First-principles data

Sc<sub>5</sub>C<sub>3</sub>N (P6<sub>3</sub>mc) by PBEsol (remark: doubtful: differences from other cells or methods may come from unequal k-meshes, smearings or other settings; without LO-TO splitting) → top zone-centre optical mode 635 cm⁻¹
wolframite-type MgMoO<sub>4</sub>, (001) in-plane biaxial strain of -3.6% by r²SCAN → lowest ω<sub>opt</sub>(Γ) (< 0 if imaginary) 110.5 cm⁻¹, direction-averaged optical dielectric constant 4.674, orientationally averaged refractive index in the long-wavelength limit 2.162 [measured: unstrained MgMoO4 (C2/m): refractive index 1.84 (powder, at 589 nm, greatest principal value, grain immersion in white light)]
Li<sub>4</sub>HF<sub>3</sub> (Pm-3m) by PET-MAD-S 1.6 (machine-learned potential) → mean atomic volume 8.0 A^3/atom
RbSnInF6 (P1) by RS-DDH → computed lowest direct bandgap 7.146 eV
Sn4S2Se5Te (P3m1) by r2SCAN+rVV10 → near-Fermi-level density of states (DOS, window half-width ≈ 0.4 eV) 0.149 states/eV per atom
RuAsO<sub>4</sub> (I4<sub>1</sub>md) by HISS → computed electronic band gap 0.00 eV
SrSnTe<sub>2</sub> (R-3m) by rSCAN → harmonic mean of the directional hole effective masses 0.333 m_0
NaTl<sub>3</sub>Br<sub>4</sub> (Cmmm), +3% [010] uniaxial strain, lateral dimensions fixed by r2SCAN0+SOC → computed lowest direct bandgap 3.409 eV
La<sub>2</sub>Au<sub>3</sub>Ag (Pmm2) by HSE06 → near-Fermi-level density of states (DOS, window half-width ≈ 0.2 eV) 0.672 states/eV per atom
KLaZr2O6 (P4/mmm) by mBEEF → mean atomic volume 14.1 A^3/atom
CaCdSi<sub>2</sub>N<sub>4</sub> (I-4) by HSE06 → computed lowest direct bandgap 4.024 eV
V<sub>2</sub>Fe (P-3m1), under 2.5 GPa pressure by HSE06 → computed electronic band gap 0.00 eV